Formula, Space group, System, Theory, Remark, Result, experimental value
Ag3AsO4, R3c, -1% uniaxial strain along [11-20], PBEsol, -, mean atomic volume 14 Å³ per atom, unstrained Ag3AsO4 (P-43n): volume 14.31 Å³/atom (diffraction)
SSbY, "P4/nmm, #129", -, rev-vdW-DF2, -, D(E) averaged from about 0.4 eV below to about 0.4 eV above EF 0.103 states/eV per atom, -
ordered Ga0.2In0.6Al0.2N, "R3m, #160", -2.25% uniaxial strain along [11-20], r2SCAN+D4, -, calculated electronic band gap 0.4 eV, -
I6Li2Re, "P-31m, #162", -, HSE06, not the ground state, magnetic moment per atom 0.3 μ_B/atom, -
Ba3SrV2O8, Amm2, -, v2-sregTM, -, calculated electronic band gap 0.0 eV, -
Co3FeN, "Pm-3m, #221", +2.4% uniaxial strain along [110], LDA, -, mean atomic volume 10 Å³ per atom, -
ordered Rb0.5Na0.5CuH2, "F-43m, #216", -, LDA, -, formation energy -0.1 eV atom⁻¹, -
Co5Zr, "F-43m, #216", -, r2SCAN, -, K0 177 GPa, -
BaNiSn3, "I4mm, #107", -, TPSS, -, calculated electronic band gap 0.0 eV, -
Hf6CN2, P-31m, -, WC, doubtful: it includes the strain energy of another functional's geometry, formation energy -1.1 eV atom⁻¹, -
Ba2CoCuN, "P4/mmm, #123", on the lattice of Ba2CoAuN, PBEsol+DMFT, -, calculated electronic band gap 0.0 eV, -
AuHfIr, "Cmcm, #63", -, r2SCAN, -, D(E) averaged from about 0.2 eV below to about 0.2 eV above EF 0.461 states/eV per atom; shear modulus (VRH average) 61.87 GPa; E_Hill 168.0 GPa; VRH Poisson's ratio 0.358; polycrystalline longitudinal sound velocity 3.964 km/s; aggregate shear-wave velocity VS 1.865 km/s, -
C2FeSc, "Amm2, #38", -, HISS, -, D(E) averaged from about 0.2 eV below to about 0.2 eV above EF 0.237 states/eV per atom; spin polarization near the Fermi level -43.39 %; largest local spin magnetic moment μ_spin 2.022 μ_B, -
Ag4O5W, "I4/m, #87", -, r2SCAN, -, mean atomic volume 14 Å³ per atom, -
ordered Ga0.2Al0.8As0.8Sb0.2, "Imm2, #44", -0.75% biaxial strain in the (001) plane, PBEsol, -, direction-averaged hole mass mh (harmonic mean) 0.209 m₀; strain energy per atom 0.905 meV/atom; average in-plane stress (σxx + σyy)/2 (tensile > 0) -0.783 GPa, -
ordered InGaS0.5Te2.5, "Cm, #8", -, LDA, -, D(E) averaged from about 0.2 eV below to about 0.2 eV above EF 0.089 states/eV per atom, -
W, "Pm-3n, #223", -, MACE-MPA-0 (machine-learned potential), -, polycrystalline longitudinal sound velocity 4.607 km/s; aggregate shear-wave velocity VS 2.082 km/s; elastic Debye temperature θD 276.4 K, "W (Im-3m): transverse speed of sound 2890 m/s (298 K, annealed); W (Pm-3n): longitudinal speed of sound 4.907 km/s (film, picosecond ultrasonics); W (phase not stated): Debye temperature 400 K (low-temperature limit, approximate)"
C4H6AuF6N2P, "Pa-3, #205", +2% uniaxial strain along [110], HLE16, "doubtful: the cells may differ in a second way, such as a distortion that only some of them made, so their differences needn't come from the stated change", calculated electronic band gap 5.3 eV, -
NiP3Si2, "Imm2, #44", -3% uniaxial strain along [001], r2SCAN, -, D(E) averaged from about 0.2 eV below to about 0.2 eV above EF 0.258 states/eV per atom; strain energy per atom 6.293 meV/atom; axial stress under uniaxial loading (tensile positive) -3.588 GPa, -
Ag3La4Pd, "Pmm2, #25", -1.5% biaxial strain in the (001) plane, r2SCAN, -, a-axis lattice constant 3.979 Å; b-axis lattice constant 4.820 Å; unit cell dimension c 11.59 Å; density ρ 7.365 g/cm^3; mean nearest-neighbour distance 3.092 Å; d_min(La–first shell) 3.115 Å, -
Fe2Mn2NiPdPt2, "C2/m, #12", -, LDA, doubtful: it includes the strain energy of another functional's geometry, formation energy 0.1 eV atom⁻¹, -
NiCoAl4, P3m1, -, r2SCAN, -, spectral reflectance at 589 nm 64.33 %; index of refraction at 589 nm 2.484; optical constant k at λ = 589 nm 3.964; index of refraction at 193 nm 0.785; optical constant k at λ = 193 nm 2.340, -
Au4Cu3, "I4/mmm, #139", -, EAM (force field), doubtful: it relaxed to a cell whose proportions differ from the given one's by over 8%, lowest optical phonon frequency at Γ (imaginary shown as negative) 45.87 cm-1, -
CHf2Se, "P6_3/mmc, #194", -, PBEsol, -, D(E) averaged from about 0.2 eV below to about 0.2 eV above EF 0.166 states/eV per atom, -
IrSe2Zr6, "P-62m, #189", -, PBEsol, -, formation energy -0.9 eV atom⁻¹, -
Ba2SnZn7, "P-4m2, #115", -, BLYP, doubtful: it includes the strain energy of another functional's geometry, formation energy -0.3 eV atom⁻¹, -
Ag8As6Ba4BiSn, "I-42m, #121", -, GAM, -, D(E) averaged from about 0.4 eV below to about 0.4 eV above EF 0.352 states/eV per atom, -
Sn8S4SeTe3, C2/m, -2% uniaxial strain along [001], r2SCAN, -, calculated electronic band gap 0.0 eV, -
As2GeTe4, "R-3m, #166", +2% uniaxial strain along [11-20], LDA, -, calculated electronic band gap 0.0 eV, -
MnNi4, "I4/m, #87", -, LDA, -, magnetic moment per atom 0.3 μ_B/atom, "Ni0.8Mn0.2 (alloy): saturation moment per atom 0.43 μB (96 K, at elevated temperature, not extrapolated to 0 K, magnetization)"
AgCl4, "C2/m, #12", -, SCAN+rVV10, -, calculated electronic band gap 0.0 eV, -
Sr2ScFe3O9, P-3m1, on the lattice of Sr2LaFe3O9, HSE06, -, calculated electronic band gap 0.0 eV, -